Calculated properties

Crystal, Symmetry, Functional, Result, observed
RbSb, P212121, DFT (PBE), formation energy per atom -0.44 eV per atom, "formation enthalpy = -100 kJ/mol (298.15 K, National Bureau of Standards selected value)"
KSr3GeCl3, I4mm, HSEsol, formation energy per atom -1.70 eV per atom, -
TiOI2, Imm2, HSE06+D3, cell volume per atom 25.0 Å³/atom, -
H7P3O5Cl2, P1, r2SCAN+D4, cell volume per atom 13.6 Å³/atom, -
Pd5O2F6, P-42m, DFT (r2SCAN), cell volume per atom 13.7 Å³/atom, -
Ba2CuPdO4, Amm2, r2SCAN+rVV10, largest atom-resolved magnetic moment 0.49 μ_B; saturation magnetic polarisation J_s 0.00 T; FM stabilisation energy against the most favourable competing order -84 meV per magnetic atom, -
Co7Ni, R-3m, DFT (r2SCAN), cell volume per atom 10.7 Å³/atom, -
TiNbO2, R-3m, DFT (r2SCAN), net spin moment 0.03 μB/atom, -